Computed values

Ga2AlAs3 (space group P3m1) | LAK | theoretical band gap 1.6 eV
Sr2RuO2S2 (space group Imm2) | SevenNet-l3i5 (machine-learned potential) | lowest optical phonon at the zone centre (negative if imaginary) -119.8 cm⁻¹
open-framework Si (Si24) | r2SCAN | theoretical smallest direct gap 0.798 eV; vs observed: smallest direct gap = 1.51 eV (single crystal, optical absorption)
SnTe (space group P-6m2) | PBE | density 6.214 g/cm³ | mean distance to the nearest neighbour 3.228 Å | lattice constant a 4.269 Å | lattice constant c 4.171 Å | mean distance from the Sn site to its 6 nearest neighbours 3.228 Å; vs observed: SnTe (rock salt, Fm-3m): density = 6.44 g/cm³ (300 K)
Ca2TaTiO6 (space group Fm-3m) | MACE-MPA-0 (machine-learned potential) | lowest optical phonon at the zone centre (negative if imaginary) -198.3 cm⁻¹
AlI3, freestanding sheet, +3% biaxial strain in its plane | r2SCAN | mean distance to the nearest neighbour 2.791 Å | height between the outermost atoms 3.156 Å | shortest distance from I to its first shell of neighbours 2.791 Å | longest distance from I to its first shell of neighbours 2.791 Å
Cr2PI (space group Pmn2_1) | SevenNet-l3i5 (machine-learned potential) (remark: doubtful) | formation energy -0.2 eV per atom
TiSiC2 (space group P6_3mc), on the lattice of ZrSiC2 | PBE | mean distance to the nearest neighbour 2.006 Å | mean distance from the Ti site to its 4 nearest neighbours 2.107 Å
CuPF4 (space group Cmmm), at 12 GPa | PBE+D4 | density of states within about 0.2 eV of the Fermi level 0.438 states/eV per atom | spin polarisation near the Fermi level -67.69 % | largest spin moment on one atom 0.223 μB
ordered PtTiGe0.5Si1.5 (space group Pm) | optB86b-vdW | density of states within about 0.2 eV of the Fermi level 0.619 states/eV per atom
AgCuTa2O6 (space group R32) | PBE (remark: doubtful) | hole mass (harmonic mean over directions) 3.083 m_e
ordered GaTe0.5Se0.5 (space group P3m1), -0.8% biaxial strain in the (0001) plane | PBE+D3(BJ) | volume 27 Å³ per atom
Ta3SbO10 (space group Pm) | HSE06@PBE | theoretical band gap 2.6 eV
c-BAs, +2.25% shear strain between [110] and [001] | LDA | theoretical smallest direct gap 3.001 eV; vs observed: unstrained BAs (F-43m): smallest direct gap = 4.12 eV (298 K, ellipsometry)
GaP (space group R-3m), -0.8% biaxial strain in the (10-10) plane | LDA | volume 20 Å³ per atom; vs observed: unstrained GaP (F-43m): volume = 20.24 Å³/atom (diffraction)
antifluorite Mg2Si | PBEsol (remark: doubtful: the gap is so narrow that the bands may be crossed or inverted) | theoretical band gap 0.1 eV; vs observed: band gap = 0.78 eV (0 K)
WO3 (space group Pbca) | PBEsol (remark: doubtful: it includes the strain energy of another functional's geometry) | formation energy -2.2 eV per atom; vs observed: WO3 (P21/c): formation enthalpy = -842.5 kJ/mol (298 K, Kubaschewski thermochemical tables)
GeO2 (space group I-4m2), +2% biaxial strain in the (100) plane, other dimensions held | HSE06@PBE | theoretical band gap 5.1 eV; vs observed: unstrained GeO2 (rutile, P42/mnm): optical gap = 5.35 eV (direct-allowed transition)
ordered W0.5Mo0.5S1.75Se0.25 (space group P3m1), -2% biaxial strain in the (0001) plane | HSE06@PBE | theoretical band gap 1.2 eV
CaZn2Cu3 (space group Cmmm), +3% uniaxial strain along [100], other dimensions held | r2SCAN (remark: doubtful) | energy relative to the unstrained cell 4.547 meV/atom
GeSi2N4 (space group R3m), +1.2% biaxial strain in the (11-20) plane | GFN1-xTB (tight binding) | energy relative to the unstrained cell 4.022 meV/atom | mean in-plane stress, positive in tension 5.597 GPa
Zn2HfO4 (space group Fd-3m) | LDA | electron effective mass 0.33 electron masses
Li4TaBiNb2O12 (space group R3), -3% uniaxial strain along [0001] | PBEsol | electron effective mass 2.35 electron masses
vacancy-ordered double perovskite Rb2SeBr6 (space group Fm-3m) | r2SCAN | formation energy -1.2 eV per atom